Computed values

Within r2SCAN, stannite Cu2CdGeSe4 (I-42m) (-2% biaxial strain in the (001) plane) is found to have a cell parameter a of 5.661 Å, a unit-cell parameter c of 11.38 Å, a ρ_calc of 5.719 g cm⁻³, a mean nearest-neighbor separation of 2.430 Å, a minimum first-shell distance around Ge of 2.401 Å and a d_max from Ge to its first coordination shell of 2.401 Å. Experiment gives unstrained Cu2CdGeSe4 (stannite, I-42m) a density of 5.707 g/cm³ (300 K, X-ray). Experiment gives unstrained Cu2CdGeSe4 (tetragonal stannite, I-42m) a = 5.748, c = 11.053 Å (diffraction). Within r2SCAN, ordered InAs0.8Sb0.2 (R-3m) is found to have a cell parameter a of 4.050 Å, a unit-cell parameter c of 50.77 Å, a ρ_calc of 6.877 g cm⁻³ and a mean nearest-neighbor separation of 2.839 Å. Within r2SCAN, ZnHg2SSe2 (P3m1) is found to have a cell parameter a of 3.887 Å, a unit-cell parameter c of 9.730 Å, a ρ_calc of 8.564 g cm⁻³, a mean nearest-neighbor separation of 2.727 Å, a minimum first-shell distance around Hg of 2.822 Å and a d_max from Hg to its first coordination shell of 2.855 Å. O (I4/mmm) was studied in r²SCAN+D3(BJ), where its cell parameter a equals 2.348 Å, its unit-cell parameter c equals 7.492 Å and its ρ_calc equals 2.572 g cm⁻³. Experimentally, O2 (solid, Pm-3n) has a density of 1.359 g/cm³ (solid at melting point). Ta2VFe3 (R-3m) ((0001)-plane biaxial strain: +1.5%) was studied in PBEsol, where its cell parameter a equals 4.940 Å, its unit-cell parameter c equals 11.15 Å, its ρ_calc equals 12.27 g cm⁻³, its mean nearest-neighbor separation equals 2.465 Å, its minimum first-shell distance around V equals 2.342 Å and its d_max from V to its first coordination shell equals 2.342 Å. Within r2SCAN, MgSc4Ir2 (R-3m) is found to have a cell parameter a of 4.662 Å, a unit-cell parameter c of 22.02 Å, a ρ_calc of 7.072 g cm⁻³ and a mean nearest-neighbor separation of 2.736 Å. TiTa2NiAl8 (Pmm2) was studied in r2SCAN, where its cell parameter a equals 3.916 Å, its b equals 3.918 Å, its unit-cell parameter c equals 11.86 Å, its ρ_calc equals 6.247 g cm⁻³ and its mean nearest-neighbor separation equals 2.668 Å. Ca2Cu3PdGe2P2 (C2) ((001)-plane biaxial strain: +2.4%) was studied in r2SCAN, where its cell parameter a equals 5.877 Å, its b equals 10.33 Å, its unit-cell parameter c equals 5.631 Å, its ρ_calc equals 5.678 g cm⁻³, its mean nearest-neighbor separation equals 2.544 Å and its minimum first-shell distance around Cu equals 2.398 Å. Ba3SiS4O (R3m) (P = 0.5 GPa) was studied in HSE06, where its cell parameter a equals 9.217 Å, its unit-cell parameter c equals 10.17 Å, its ρ_calc equals 3.891 g cm⁻³, its mean nearest-neighbor separation equals 2.340 Å, its minimum first-shell distance around S equals 2.125 Å and its d_max from S to its first coordination shell equals 3.544 Å. Ca2TiRh3 (R-3m) was studied in r2SCAN, where its cell parameter a equals 5.699 Å, its unit-cell parameter c equals 11.68 Å, its ρ_calc equals 6.621 g cm⁻³, its mean nearest-neighbor separation equals 2.674 Å, its minimum first-shell distance around Rh equals 2.549 Å and its d_max from Rh to its first coordination shell equals 3.210 Å. Within PBEsol, Rb2LiNiF6 (Fm-3m) (spins alternating (001) planes) is found to have a cell parameter a of 8.101 Å, a ρ_calc of 4.381 g cm⁻³ and a mean nearest-neighbor separation of 2.097 Å. Hf2FeSi (Cmcm) was studied in r2SCAN, where its cell parameter a equals 3.326 Å, its b equals 19.07 Å, its unit-cell parameter c equals 4.143 Å, its ρ_calc equals 11.15 g cm⁻³, its mean nearest-neighbor separation equals 2.580 Å and its minimum distance from Fe to any other atom equals 2.441 Å.